DFT results

* InHfTi2N4 (P2/m): PET-OMat-S (machine-learned potential) bulk modulus 217 GPa
* Y4AsN2Se (P2/m): DFT-PBEsol bulk modulus 118 GPa
* SrPb2N2 (P-3m1): PET-MAD-S 1.6 (machine-learned potential) bulk modulus 31 GPa
* AlSBr (P21/m): r²SCAN+D3(BJ) bulk modulus 15 GPa
* CsRbZnFeH6 (P3m1): PET-OMat-S (machine-learned potential) bulk modulus 25 GPa
* MgLaNi2Sn2 (P-3m1): MACE-MPA-0 (machine-learned potential) bulk modulus 75 GPa
* Ba3Ge2Si2 (Immm): PET-OMat-S (machine-learned potential) bulk modulus 32 GPa
* RuGe (P6/mmm): DFT-r2SCAN bulk modulus 184 GPa
* Ta3Si5C8 (P3m1): MACE-MPA-0 (machine-learned potential) bulk modulus 180 GPa
* MnRuPt2Ni2 (P2/m): PET-OMat-S (machine-learned potential) bulk modulus 164 GPa
* NaTi2Cl6 (P-31m): SevenNet-0 (machine-learned potential) bulk modulus 17 GPa
* CaNiGe2 (Cmcm): MACE-MPA-0 (machine-learned potential) bulk modulus 76 GPa
* TaWCo3Ni3 (Amm2): DFT-PBEsol bulk modulus 279 GPa
* TiTaCo5Pt (Pmm2): DFT-r2SCAN bulk modulus 258 GPa
* Rh3Ni3Cu2Al8 (P4/mmm): DFT-PBEsol bulk modulus 175 GPa
* TiMnIrGe (F-43m): HISS bulk modulus 253 GPa
* Hg4Mg2SeTe5 (Cm): PET-MAD-S 1.6 (machine-learned potential) bulk modulus 40 GPa
* NaLaZr2O6 (Pmn2_1): MACE-MPA-0 (machine-learned potential) bulk modulus 138 GPa
* CoInSn (F-43m): DFT-r2SCAN bulk modulus 105 GPa
* Al2SnSe (I-42d): SevenNet-0 (machine-learned potential) bulk modulus 45 GPa
* WC (P4/nmm): DFT-r2SCAN bulk modulus 362 GPa [lab value: WC (P-6m2): bulk modulus 383.8 GPa (polycrystal, ultrasonic velocities to 14 GPa)]
* CuAlSnSe4 (Imma): MACE-MPA-0 (machine-learned potential) bulk modulus 58 GPa
* Ga2PN (Pmc2_1): DFT-r2SCAN bulk modulus 125 GPa
* Sc3As2Se (P-3m1), on the lattice of Sc3As2S: PET-MAD-S 1.6 (machine-learned potential) bulk modulus 97 GPa
* Sc3Pd2Cu (P-3m1), on the lattice of Sc3Au2Cu: DFT-PBEsol bulk modulus 88 GPa
* CuIr7 (Fm-3m): DFT-r2SCAN bulk modulus 346 GPa
* MgMnRhPt (F-43m): DFT-PBEsol bulk modulus 161 GPa
* EuAg2Ga2 (I4/mmm): PET-OMat-S (machine-learned potential) bulk modulus 57 GPa
* ScInGaAlO6 (R3): DFT-PBEsol bulk modulus 144 GPa
* MnIrCoPb (F-43m), on the lattice of MnIrCoGe: DFT-HSE06 bulk modulus 325 GPa
* MgGa2SiN4 (I-42m): SevenNet-0 (machine-learned potential) bulk modulus 177 GPa
* CaNiCl6 (R-3): DFT-r2SCAN bulk modulus 31 GPa